First-principles data

According to r2SCAN, at 300 K with vibrations, body-centered cubic sodium has a volume of 40 A^3/atom. In experiments on it, the volume is 37.71 Å³/atom (5 K, diffraction).

At the AM05 level, L21 Cu2MnAl shows a volume of 12 A^3/atom. When it is measured, the volume is 13.17 Å³/atom (diffraction).

At the r2SCAN+D3 level, kagome-staircase nickel orthovanadate shows a volume of 10 A^3/atom. Experiment gives it a volume of 10.74 Å³/atom (diffraction).

According to PBEsol, orthorhombic La3LuSe6 [Pnnm] has a volume of 26 A^3/atom. When it is measured, the volume is 26.68 Å³/atom (193 K, diffraction).

At the MS2 level, orthorhombic Ba2SmInSe5 [Cmc21] shows a volume of 30 A^3/atom. Measurements on Ba2SmInSe5 (Cmc21) find a volume of 29.67 Å³/atom (153 K, diffraction).

According to PBEsol, at 300 K with vibrations, on the crystal relaxed again in that, fluorite-type AuGa2 has a volume of 19 A^3/atom. Measurements on it find a volume of 18.57 Å³/atom (diffraction).

At the r2SCAN+rVV10 level, bixbyite dysprosium(III) oxide shows a volume of 15 A^3/atom. As measured, it has a volume of 15.01 Å³/atom (diffraction).

At the PBEsol level, L12 NbRh3 shows a volume of 14 A^3/atom. When it is measured, the volume is 14.34 Å³/atom (diffraction).